DFT results

## gallium sulfide GaS [P6$_3$/mmc], started as NiAs type
LDA results
mean Fermi velocity: 7.505 10⁵ m/s

## barium iron oxide BaFe$_4$O$_7$ [P6$_3$/m], +1.5% uniaxial strain along [1-100]
PBEsol+DMFT results
remark: not the ground state
largest lasting moment of a d shell in the paramagnet: 4.723 μB
largest instantaneous moment of a d shell: 4.748 μB

## chromium palladium telluride CrPd$_5$Te [P4/mmm], at 8 GPa
PBEsol results
volume: 15.6 Å³ per atom

## zirconium selenide Zr$_3$Se [Cmcm]
HSE06 results
remark: without LO-TO splitting
top optical phonon: 237 cm⁻¹

## Pb$_3$S$_2$Te [P6$_3$mc]
SevenNet-0 (machine-learned potential) results
energy of formation: -0.42 eV per atom

## cesium erbium cadmium telluride CsErCdTe$_3$ [Cmcm]
SevenNet-l3i5 (machine-learned potential) results
volume: 39.0 Å³ per atom
observed: volume = 36.59 Å³/atom (293 K, diffraction)

## AgNaIn2S4 [I-42m]
PBEsol results
remark: doubtful
hole mass (harmonic mean over directions): 0.492 m_e

## Sc3CoAg2 [Cmmm]
r²SCAN results
energy of formation: -0.25 eV per atom

## hafnium titanium oxide HfTiO$_4$ [P$\bar{4}$2$_1$m], +1.6% biaxial strain in the (001) plane
MS2 results
energy relative to the unstrained cell: 6.620 meV/atom
mean in-plane stress, positive in tension: 5.902 GPa

## Lu$_2$In$_2$SeS$_5$ [Cm]
PET-OMat-S+D3(BJ) (machine-learned potential) results
lowest optical phonon at the zone centre (negative if imaginary): 29.62 cm⁻¹

## lead hafnium titanium oxide Pb$_2$HfTiO$_6$ [P4/mmm], P4/mmm order with 33% unlike pairs
AM05 results
remark: doubtful: it includes the strain energy of another functional's geometry
energy relative to the Fm-3m order: 13.51 meV/atom

## tantalum phosphide TaP [Fm$\bar{3}$m]
HSE06 results
bulk modulus: 203 GPa
observed: TaP (I41md): bulk modulus = 225 GPa (synchrotron XRD in a diamond anvil cell)

## PbGe$_{10}$C$_3$ [Imm2]
LDA results
remark: doubtful
density of states within about 0.4 eV of the Fermi level: 0.245 states/eV per atom

## palladium copper telluride PdCu$_2$Te$_6$ [P$\bar{3}$1m]
PBEsol results
volume: 23.1 Å³ per atom

## Sn4CdTe5 [I4]
HSE06 results
calculated band gap: 0.00 eV

## ScAlGe [Cmcm]
r²SCAN+rVV10 results
energy of formation: -0.67 eV per atom